{"compound": "Co1 Ni1 Pt2", "space_group": "Pmmm", "system": "-1.5% (001) biaxial strain", "method": "AM05", "computed band gap [eV]": 0.00}
{"compound": "TaAg3", "space_group": "Pm-3m", "method": "DFT (PBE)", "lattice constant a [Å]": 4.164, "density [g/cm³]": 11.61, "mean distance to the nearest neighbour [Å]": 2.944, "shortest distance from Ag to its first shell of neighbours [Å]": 2.944, "longest distance from Ag to its first shell of neighbours [Å]": 2.944}
{"compound": "InScO3", "space_group": "R3c", "method": "DFT (LDA)", "energy of formation [eV per atom]": -2.84}
{"compound": "ordered Ga0.75Al0.25As", "space_group": "Cm", "method": "DFT (PBEsol)", "shortest distance from Ga to its first shell of neighbours [Å]": 2.461, "longest distance from Ga to its first shell of neighbours [Å]": 2.473}
{"compound": "CuPt-type In0.5Al0.5P", "system": "+1.5% [11-20] uniaxial strain", "method": "DFT (PBE)", "computed smallest direct gap [eV]": 1.344, "experiment": "In0.5Al0.5P (zincblende random alloy, F-43m): smallest direct gap = 2.6 eV (film, low-temperature optical absorption)"}
{"compound": "CuGaSn2O6", "space_group": "R3", "method": "SevenNet-0 (machine-learned potential)", "elastic constant C44 [GPa]": 35.55, "Poisson's ratio (Hill average)": 0.347, "longitudinal speed of sound in a polycrystal [km/s]": 5.636, "transverse speed of sound in a polycrystal [km/s]": 2.730, "elastic Debye temperature [K]": 401.0}
{"compound": "rock-salt molybdenum mononitride", "method": "DFT (PBE)", "density [g/cm³]": 8.946, "mean distance to the nearest neighbour [Å]": 2.169, "lattice constant a [Å]": 4.338, "mean distance from the Mo site to its 6 nearest neighbours [Å]": 2.169, "experiment": "MoN (B1, Fm-3m): a = 4.24 Å (film, after annealing at 6 GPa and 1200 C, minority phase, X-ray diffraction); MoN (hexagonal): density = 9.2 g/cm³ (298 K)"}
{"compound": "As3 Ga1 In2", "space_group": "Cmcm", "system": "P = 4 GPa", "method": "DFT (PBEsol)", "longest distance from In to its first shell of neighbours [Å]": 2.755, "change in volume [%]": -7.449}